Calculated properties

ordered In0.6Ga0.2Al0.2P in R3m, No. 160 by LDA => direction-averaged hole mass mh (harmonic mean) 0.194 m₀
NbSi3C2Ge2 in P3m1, No. 156, at p = 6 GPa by PET-OMat-S (machine-learned potential) => mean atomic volume 14.1 Å^3/atom
rock-salt LaAs in Fm-3m, No. 225 by PBE+D3 => bulk modulus B0 67 GPa; vs measured: bulk modulus 92 GPa
Mg4Zn3O7 in R-3m, R-3m order with 29% unlike pairs by MACE-MPA-0 (machine-learned potential) => formation energy from the elements -2.23 eV/atom
VWN2 (vanadium tungsten nitride) in R-3m, No. 166, in the TiWN2 lattice by PW91 => net magnetization 0.31 μB/atom
LaFeSi (lanthanum iron silicide) in P4/nmm, No. 129, uniaxial strain ∥ [001]: -4.5% by SevenNet-0 (machine-learned potential) => softest optical mode frequency at q = 0 (negative if unstable) 71.44 cm^-1
ordered Hf0.25Zr0.75Se2 in P-4m2, No. 115 by MACE-MPA-0 (machine-learned potential) => mean atomic volume 24.3 Å^3/atom
WRuIr2O8 (tungsten ruthenium iridium oxide) in Cmmm, No. 65, biaxial ε∥ = +0.5%, (010) plane by PET-OMat-S (machine-learned potential) => energy relative to the unstrained structure 1.018 meV per atom, ⟨σ∥⟩ (tension positive) 2.929 GPa
LaPd2Ge2 (lanthanum palladium germanide) in I4/mmm, No. 139, at p = 8 GPa by WC => density of electronic states g(E) within roughly 0.2 eV on either side of the Fermi level 0.532 states/eV per atom
Na-Zn-Sn compound Na6ZnSn2 in C2/m, No. 12 by PBEsol => mean atomic volume 27.5 Å^3/atom; vs measured: volume 28.26 Å³/atom (293 K, diffraction)
As in Pm-3m by r²SCAN => lattice parameter a 2.707 Å, density 6.274 g/cm^3, mean nearest-neighbour distance 2.707 Å; vs measured: As (phase not stated): density 5.72 g/cm³ (293 K, one allotrope, not named)
Cd3SSe2 in R3, No. 146, +3% biaxial strain in (0001), no Poisson relaxation by GLLB-SC => electron effective mass m* 0.11 m₀